First-principles data

Compound, Space group, expt., Functional, Atomic volume [Å³/atom]
VSr3PO8, R3m, -, DFT-r2SCAN, 13.5
Al2GaIn2P3Sb2, C2, -, DFT-r2SCAN, 25.8
BeNaSb, P4/nmm, BeNaSb (P63/mmc): volume 23.10 Å³/atom (diffraction), DFT-PBEsol, 21.1
Hf4Mg4Sb3As, Amm2, -, DFT-HSE06, 22.3
Al2AsSb, R-3m, -, PET-MAD-S 1.6 (machine-learned potential), 20.9
CuNi2Co, R-3m, -, EAM (force field), 11.2
Ca2PN3, Cmce, -, DFT-PBEsol, 12.4
SnCd2SiP4, I-4, -, DFT-HSE06, 23.3